GGA-PBE run on AlBN2 (P3m1) finished: computed min. direct gap = 4.694 eV
DFT-LDA run on titania (TiO2) (Pnma, no. 62), (010) facet, 5.5 Å film finished: computed min. direct gap = 3.582 eV [expt.: bulk TiO2 (anatase, I41/amd): smallest direct gap = 3.98 eV (experiment quoted from earlier work)]
GGA-PBE run on cesium hexachlorotellurate (Cs2TeCl6) (Fm-3m, no. 225), (111) facet, 17.4 Å film finished: computed min. direct gap = 2.566 eV
GGA-PBEsol run on sodium bisulfide (NaHS), (100)-cut slab, about 11 Å thick (on the ordered crystal's own axes), with Li for the outermost Na finished: computed min. direct gap = 3.031 eV
LAK run on chalcopyrite BeSiAs2, (110) facet, 3.8 Å film finished: computed min. direct gap = 1.774 eV
HSE06@PBE run on orthorhombic LISe, (010) facet, 4.2 Å film finished: computed min. direct gap = 3.241 eV [expt.: bulk LiInSe2 (orthorhombic, Pna21): band gap = 2.86 eV (direct)]
HSE06 hybrid DFT run on anatase hafnium dioxide finished: computed min. direct gap = 6.249 eV [expt.: HfO2 (monoclinic, P21/c): smallest direct gap = 5.61 eV (powder, 300 K, diffuse reflectance)]
PBE+D3(BJ) run on Al5AsSb4 (R3m, no. 160) finished: computed min. direct gap = 0.511 eV